Calculated properties

Ba2YInSe5 in Cmc21, +4.5% biaxial strain in the (001) plane by PBE0@PBE → computed smallest direct gap 2.346 eV; vs experimental value: unstrained Ba2YInSe5 (Cmc21): band gap 2.31 eV (powder, diffuse reflectance)
Na2Cd3Se4 in P-43m by PBE+D3(BJ) → hole mass (harmonic mean over directions) 0.325 m_e
NbZr3O8 in Pmm2 by GGA-PBE → density 6.015 g/cm³, mean distance to the nearest neighbour 2.056 Å, lattice constant a 3.609 Å, lattice constant b 7.214 Å, lattice constant c 5.245 Å, mean distance from the Nb site to its 4 nearest neighbours 2.029 Å
TiTa in R-3m by GGA-PBEsol → volume 17 Å³/atom